- A15 Nb3Sn (space group Pm-3n): r2SCAN meta-GGA cell volume per atom 18.7 Å³/atom; vs lab value: volume = 18.42 Å³/atom (diffraction)
- C5H4N2O3S2 (space group P-1, triclinic), -2.4% biaxial strain in the (001) plane: r2SCAN+D3(BJ) cell volume per atom 10.6 Å³/atom; vs lab value: unstrained C5H4N2O3S2 (P-1): volume = 11.38 Å³/atom (293 K, diffraction)
- Al3CoGaRuSc3 (space group P-6, hexagonal): r2SCAN meta-GGA cell volume per atom 16.6 Å³/atom
- AuCuSn (space group I4/mmm, tetragonal): SevenNet-l3i5 (machine-learned potential) cell volume per atom 18.9 Å³/atom